| Compound | Space group | Case | measured | Functional | Remark | Result |
|---|---|---|---|---|---|---|
| YGa$_{2}$AlN$_{4}$ | Pm, #6 | - | - | GGA-PBE | without LO-TO splitting | maximum zone-center phonon frequency (no LO-TO splitting) 695 1/cm |
| CoPtNi$_{2}$ | R$\bar{3}$m, #166 | - | - | GGA-PBE | - | ρ$_{calc}$ 12.43 g/cm³; average nearest-neighbor distance 2.504 Å; unit cell dimension a 2.623 Å; lattice parameter c 24.97 Å; average nearest-neighbor distance at the 12-coordinate Co site 2.544 Å |
| W3MoSe4Te4 | Pmm2 | +3% biaxial strain in the (010) plane, other dimensions held | - | PBE+D3(BJ) | - | hole conductivity effective mass (directional harmonic mean) 0.988 m₀; half-trace of the in-plane stress tensor (compression negative) 5.075 GPa |
| WMo$_{2}$ | P$\bar{3}$m1, #164 | (0001) biaxial strain, ε = +2.4% | - | LDA | - | electronic DOS in a window of about ±0.2 eV centered on the Fermi energy 0.602 states/eV per atom; avg. Fermi velocity v$_{F}$ 6.981 10⁵ m/s |
| SrCaPt3O8 | R3m | - | - | SevenNet-0 (machine-learned potential) | without LO-TO splitting | maximum zone-center phonon frequency (no LO-TO splitting) 582 1/cm |
| LaYO$_{3}$ | P3m1, #156 | - | - | GGA-PBEsol | - | effective mass of electrons 1.18 m₀ |
| Si$_{5}$C$_{3}$Ge$_{2}$ | I$\bar{4}$m2, #119 | - | - | MACE-MPA-0 (machine-learned potential) | doubtful: it relaxed to a cell whose proportions differ from the given one's by over 8% | atomic volume 14 Å³ per atom |
| NbMoSi | P$\bar{6}$2m, #189 | - | - | PET-OMat-S (machine-learned potential) | - | C$_{44}$ 128.6 GPa; Poisson's ratio (Voigt–Reuss–Hill average) 0.272; polycrystalline longitudinal sound velocity 6.816 km/s; aggregate shear-wave velocity V$_{S}$ 3.815 km/s; elastic Debye temperature θ$_{D}$ 506.1 K |
| SiGe | I$\bar{4}$m2, #119 | - | - | GGA-PBE | - | formation energy per atom 0.3 eV/atom |
| Cd$_{2}$InVO$_{6}$ | C2/m, #12 | ε_[001] = +1%, uniaxial | - | GGA-PBEsol | - | strain energy per atom 0.786 meV per atom; uniaxial stress (+ tensile, − compressive) 2.318 GPa |
| CoAgGa | P3m1, #156 | AFM, alternating (10$\bar{1}$0) planes | - | GGA-PBE | - | electronic DOS in a window of about ±0.4 eV centered on the Fermi energy 0.936 states/eV per atom; maximum local spin moment 1.044 μ_B; energy difference ΔE relative to the calculation started from ferromagnetic (FM) order 59.38 meV per Co atom |
| AlInNSb | Pmm2, #25 | - | - | r²SCAN | - | electronic DOS in a window of about ±0.2 eV centered on the Fermi energy 0.264 states/eV per atom; avg. Fermi velocity v$_{F}$ 8.172 10⁵ m/s |
| zinc-blende CdSe | - | ε_[110] = -1%, uniaxial | unstrained CdSe (P63mc): volume = 28.05 Å³/atom (diffraction) | bond-order (force field) | - | atomic volume 28 Å³ per atom |
| BaZrFe$_{4}$P$_{4}$ | C2/m, #12 | - | - | PET-OMat-S (machine-learned potential) | - | atomic volume 15 Å³ per atom |
| Tl3CoF6 | I4/mmm | - | - | PBE+U | - | total magnetic moment per atom 0.0 μB/atom |
| AlB$_{5}$N$_{6}$ | P$\bar{6}$m2, #187 | - | - | revPBE+D3(BJ) | - | computed energy gap 3.3 eV |
| Mg$_{4}$STe$_{3}$ | P$\bar{4}$m2, #115 | (001) in-plane biaxial strain of +1.5%, no out-of-plane cell relaxation | - | PET-OMat-S (machine-learned potential) | without LO-TO splitting | maximum zone-center phonon frequency (no LO-TO splitting) 294 1/cm |
| InAl$_{3}$PAs$_{3}$ | Pm, #6 | - | - | PBE0 | - | computed lowest direct bandgap 2.642 eV |
| rock-salt NiO | - | (001) biaxial strain, ε = +1.2% | unstrained NiO (Fm-3m): ordered moment = 2 μB (for Ni, bulk) | GGA-PBE | not the ground state; doubtful | electronic DOS in a window of about ±0.2 eV centered on the Fermi energy 0.692 states/eV per atom; avg. Fermi velocity v$_{F}$ 3.196 10⁵ m/s; degree of spin polarisation around E$_{F}$ -6.41 %; maximum local spin moment 1.287 μ_B; strain energy per atom 3.645 meV per atom; half-trace of the in-plane stress tensor (compression negative) -0.915 GPa |
| ZrNbCN | P4/mmm, #123 | - | - | GGA-PBEsol | - | electronic DOS in a window of about ±0.2 eV centered on the Fermi energy 0.359 states/eV per atom; avg. Fermi velocity v$_{F}$ 7.824 10⁵ m/s |
| chalcopyrite CuAlS$_{2}$ | I$\bar{4}$2d, #122 | - | volume = 18.38 Å³/atom (diffraction) | PET-OMAD-S+D3(BJ) (machine-learned potential) | - | atomic volume 18 Å³ per atom |
| InTeI | P2$_{1}$/c, #14 | using the AuTeI cell parameters | - | r2SCAN+D3(BJ) | - | effective mass of electrons 0.70 m₀ |
| Nb$_{2}$AlNi | Pmm2, #25 | under 8 GPa | - | GGA-PBEsol | - | unit cell dimension a 2.743 Å; length of lattice vector b 4.442 Å; lattice parameter c 4.752 Å; ρ$_{calc}$ 7.785 g/cm³; average nearest-neighbor distance 2.668 Å |
| Pb$_{4}$S$_{3}$Se | I4/mmm, #139 | - | - | GGA-PBE | - | computed energy gap 0.3 eV |